When In4GaP5 [I-4m2] is calculated with SevenNet-0 (machine-learned potential), the polycrystalline shear modulus in the Voigt-Reuss-Hill approximation is 28.90 GPa, the modulus of elasticity (Hill average) is 74.43 GPa, the second-order elastic constant C11 is 99.44 GPa, the second-order elastic constant C12 is 34.49 GPa, the second-order elastic constant C13 is 42.01 GPa and the second-order elastic constant C33 is 90.25 GPa.
We ran MACE-MPA-0 (machine-learned potential) on hexagonal Mg2Al3B10 [P6/mmm] and found that its polycrystalline shear modulus in the Voigt-Reuss-Hill approximation is 96.05 GPa, its modulus of elasticity (Hill average) is 252.3 GPa, its second-order elastic constant C11 is 442.4 GPa, its second-order elastic constant C12 is 145.3 GPa, its second-order elastic constant C13 is 108.8 GPa and its second-order elastic constant C33 is 419.6 GPa.
When tetragonal Hf2CoNi3Si4 [P-4m2] is calculated with PET-OMat-S (machine-learned potential), the polycrystalline shear modulus in the Voigt-Reuss-Hill approximation is 73.98 GPa, the modulus of elasticity (Hill average) is 194.7 GPa, the second-order elastic constant C11 is 243.9 GPa, the second-order elastic constant C12 is 120.5 GPa, the second-order elastic constant C13 is 151.7 GPa and the second-order elastic constant C33 is 260.4 GPa.
We ran SevenNet-l3i5 (machine-learned potential) on hexagonal CaPtP [P6_3/mmc] and found that its polycrystalline shear modulus in the Voigt-Reuss-Hill approximation is 20.29 GPa, its modulus of elasticity (Hill average) is 56.86 GPa, its second-order elastic constant C11 is 163.3 GPa, its second-order elastic constant C12 is 140.6 GPa, its second-order elastic constant C13 is 56.71 GPa and its second-order elastic constant C33 is 103.4 GPa.
In the lab, TaNbWMo (alloy, Im-3m) shows a Young's modulus of 220 GPa (296 K, static compression test). We ran PET-MAD-S 1.6 (machine-learned potential) on TaNbWMo [F-43m] and found that its polycrystalline shear modulus in the Voigt-Reuss-Hill approximation is 64.10 GPa, its modulus of elasticity (Hill average) is 170.2 GPa, its second-order elastic constant C11 is 249.9 GPa, its second-order elastic constant C12 is 121.4 GPa, its second-order elastic constant C44 is 64.00 GPa and its Poisson's ratio νH in the Hill approximation is 0.327.
We ran SevenNet-0 (machine-learned potential) on tetragonal CaAgNi4 [I-4m2] and found that its polycrystalline shear modulus in the Voigt-Reuss-Hill approximation is 40.90 GPa, its modulus of elasticity (Hill average) is 109.8 GPa, its second-order elastic constant C11 is 159.6 GPa, its second-order elastic constant C12 is 93.64 GPa, its second-order elastic constant C44 is 47.25 GPa and its Poisson's ratio νH in the Hill approximation is 0.342.
We ran PBEsol on orthorhombic HgZnSSe [P222_1] and found that its polycrystalline shear modulus in the Voigt-Reuss-Hill approximation is 21.27 GPa, its modulus of elasticity (Hill average) is 57.34 GPa and its Poisson's ratio νH in the Hill approximation is 0.348.
When orthorhombic Cd4ZnS4Te [Imm2] is calculated with PBEsol, the polycrystalline shear modulus in the Voigt-Reuss-Hill approximation is 17.79 GPa, the modulus of elasticity (Hill average) is 48.51 GPa, the Poisson's ratio νH in the Hill approximation is 0.363, the longitudinal wave speed cL in a polycrystal is 4.034 km s⁻¹ and the polycrystalline shear wave velocity is 1.870 km s⁻¹.
When orthorhombic HfZrS [Imm2] is calculated with PET-OMat-S (machine-learned potential), the polycrystalline shear modulus in the Voigt-Reuss-Hill approximation is 57.49 GPa, the modulus of elasticity (Hill average) is 148.9 GPa, the ω_max(Γ) of the simulation cell is 314.5 cm-1, the enthalpy of mixing ΔH_mix from the P63/mmc end members Hf2S and Zr2S is 2.745 meV/atom, the Poisson's ratio νH in the Hill approximation is 0.295 and the longitudinal wave speed cL in a polycrystal is 4.856 km s⁻¹.
We ran SevenNet-l3i5 (machine-learned potential) on orthorhombic FeCo3Ge [Cmcm] and found that its polycrystalline shear modulus in the Voigt-Reuss-Hill approximation is 50.34 GPa, its modulus of elasticity (Hill average) is 140.2 GPa, its Poisson's ratio νH in the Hill approximation is 0.393, its longitudinal wave speed cL in a polycrystal is 5.681 km s⁻¹, its polycrystalline shear wave velocity is 2.390 km s⁻¹ and its elastic Debye temperature θD is 356.5 K.
When tetragonal RbMgAgTe2 [I-4m2] is calculated with PBEsol, the polycrystalline shear modulus in the Voigt-Reuss-Hill approximation is 10.85 GPa, the modulus of elasticity (Hill average) is 28.16 GPa, the second-order elastic constant C11 is 53.45 GPa, the second-order elastic constant C12 is 8.93 GPa and the second-order elastic constant C13 is 12.69 GPa.
When tetragonal NaTaN2 [I-42d] is calculated with PBEsol, the polycrystalline shear modulus in the Voigt-Reuss-Hill approximation is 35.48 GPa, the modulus of elasticity (Hill average) is 90.85 GPa, the second-order elastic constant C11 is 119.2 GPa, the second-order elastic constant C12 is 33.83 GPa, the second-order elastic constant C13 is 55.18 GPa and the second-order elastic constant C33 is 93.58 GPa.